First-principles data

DFT-r2SCAN run on PbS (space group P2_1/m, #11), at 1.5 GPa (remark: without LO-TO splitting) finished: highest-frequency Γ mode without LO–TO splitting = 267 1/cm [expt.: PbS (Fm-3m) at ambient pressure: highest zone-centre phonon = 65 cm⁻¹ (at 300 K)]
DFT-PBEsol run on CsSr2O6I (space group R-3, #148) finished: cell volume per atom = 17.6 Å³ per atom
DFT-PBEsol run on Mg3NbSbO8 (space group R3m, #160) finished: m_e* = 0.37 m0
DFT-PBEsol run on Mg2ZnO3 (space group P4/nmm), +3% uniaxial strain along [100], other dimensions held finished: energy difference ΔE with respect to the unstrained lattice = 7.657 meV/atom, tension-positive uniaxial stress = 8.729 GPa